Calculated properties

According to PBEsol, ordered PbZr₀.₅Ti₀.₅O₃ [Pmm2] has a mean atomic volume of 13.6 Å3/atom.
According to GW (G0W0@PBE), Mg₂PCl [P3m1] has a computed lowest direct bandgap of 2.856 eV.
According to MACE-MPA-0 (machine-learned potential), rock-salt HfC [Fm3̄m] has a formation energy of -1.03 eV atom⁻¹. When it is measured, the formation enthalpy is -230.1 kJ/mol (298 K).
According to HSE06@PBE, 3C-SiC has a computed lowest direct bandgap of 5.745 eV. In the lab, it shows a smallest direct gap of 6.0 eV (cubic, 300 K).
At the PET-OMat-S (machine-learned potential) level, MnP-type PdSn (+1% (100) biaxial strain) shows a mean atomic volume of 20.0 Å3/atom. Experiment gives unstrained PdSn (Pnma) a volume of 18.74 Å³/atom (diffraction).
According to LDA+U, LiCdCoF6 [P-31c] (spins alternating (0001) planes) has a magnetization M of 0.00 μB per atom.
According to LDA, CoBr₂ [P3̄m1] (remark: without LO-TO splitting) has a highest optical phonon frequency at Γ of 212 cm⁻¹.
According to PBE, PbHgSeTe [Pmm2] has a mean atomic volume of 39.0 Å3/atom.
According to PBEsol, Pd₃Ni₄ [R3̄m] (ferromagnetic (112̄0) sheets with alternating magnetization) has a D_calc of 10.63 g/cc and an average nearest-neighbor distance of 2.482 angstrom.
According to EAM (force field), CoCuAl [F-43m] (+0.5% biaxial strain in the (111) plane) has an elastic strain energy of 0.042 meV/atom and a mean biaxial stress (tension positive) of 0.090 GPa.
At the PBEsol level, MgZn₂O₃ [R3] (pressurized to 10 GPa) shows a lattice parameter a of 5.528 angstrom, a cell length c of 15.13 angstrom, a D_calc of 5.053 g/cc, an average nearest-neighbor distance of 1.929 angstrom, a d_min(Mg–first shell) of 1.920 angstrom and a longest center-to-vertex distance in the Mg coordination polyhedron of 1.941 angstrom.
At the Stillinger-Weber (force field) level, Cd5S3SeTe [Imm2] (remark: without LO-TO splitting) shows a highest optical phonon frequency at Γ of 374 cm⁻¹.
According to PBEsol, Nb₂TiWO₈ [Cm] has an electronic density of states near the Fermi level (within about 0.4 eV) of 0.318 states/eV per atom.
According to PBEsol, AuAg₃Sn₄ [P2/m] has an average distance from the Au site to its 8 nearest neighbors of 2.822 angstrom.
At the PBEsol level, ordered AlP₀.₃₇₅As₀.₆₂₅ [P2] (at the lattice parameters of Ga₈P₃As₅) shows a m_e* of 0.30 m0.
According to PBE, TaAsO₅ [Pnma] (shear strain of +1.2% between the [100] and [001] directions) has an elastic strain energy of 0.254 meV/atom and a tangential stress of 0.451 GPa.
At the LDA level, Pb₅SiC₂ [P3m1] shows a computed bandgap energy of 0.00 eV.
At the PET-OMat-S (machine-learned potential) level, ordered Sn₀.₁Si₀.₄Ge₀.₅ [I4̄] (ε_[100] = -1%, uniaxial) shows a mean atomic volume of 23.1 Å3/atom.
At the SevenNet-0+D3(BJ) (machine-learned potential) level, LaScBi₂O₆ [R3] (remark: doubtful: the cell is unstable against strain in DFT) shows a stiffness matrix element C44 of 28.13 GPa, an isotropic Poisson ratio (VRH) of 0.381, a polycrystalline P-wave velocity of 3.900 km s⁻¹, an isotropic aggregate V_S of 1.710 km s⁻¹ and a Θ_D (elastic) of 231.0 K.
According to r²SCAN, CsLaZr₂O₆ [Amm2] (ε_[010] = -3%, uniaxial) has a mean atomic volume of 14.5 Å3/atom.
According to MACE-MPA-0 (machine-learned potential), AlB2-type ThAl₂ (ε_[0001] = +2.4%, uniaxial) has an elastic strain energy of 2.533 meV/atom and a uniaxial tensile stress (negative in compression) of 1.546 GPa.
According to LDA (VWN), Si₃H [P3̄m1] (+2% (0001) biaxial strain) has a computed bandgap energy of 0.75 eV.
At the PET-MAD-S 1.6 (machine-learned potential) level, TiVSi₂ [R3̄m] shows a formation energy of -0.26 eV atom⁻¹.
At the PET-OMat-S (machine-learned potential) level, ordered Hg₀.₅Cd₀.₅Se₀.₅Te₀.₅ [Pmm2] shows a mean atomic volume of 33.5 Å3/atom.
According to PBE+D3(BJ), t-Te (+1% (0001) biaxial strain) (remark: doubtful) has an average nearest-neighbor distance of 2.930 angstrom, a d_min(Te–first shell) of 2.930 angstrom and a longest center-to-vertex distance in the Te coordination polyhedron of 2.930 angstrom.
According to PBEsol, ordered Ta₀.₂₅Nb₀.₇₅Bi [Pmm2] (remark: doubtful: it includes the strain energy of another functional's geometry) has a formation energy of 0.45 eV atom⁻¹.
At the PBEsol level, Re₂Si [I4/mmm] shows a stiffness matrix element C13 of 268.9 GPa, a stiffness matrix element C33 of 463.6 GPa, a stiffness matrix element C44 of 160.9 GPa, an isotropic Poisson ratio (VRH) of 0.298, a polycrystalline P-wave velocity of 5.790 km s⁻¹ and an isotropic aggregate V_S of 3.104 km s⁻¹.
At the HSE06@PBE level, ordered CdSe₀.₅Te₀.₅ [R3m] shows a computed bandgap energy of 0.91 eV.
According to revPBE, B2 LiMg [Pm-3m] (at 1.5 GPa) has an electronic density of states near the Fermi level (within about 0.2 eV) of 0.413 states/eV per atom and a mean Fermi velocity ⟨v_F⟩ of 9.241 10⁵ m/s.
According to LDA, GeMgSeTe [P6̄m2] has a mean atomic volume of 32.7 Å3/atom.
At the PBE level, HfCr₂N₃ [I4/mmm] shows a mean atomic volume of 10.2 Å3/atom.
At the rigid-ion Morse (force field) level, SrAl2TiO6 [R32] shows a mean atomic volume of 10.6 Å3/atom.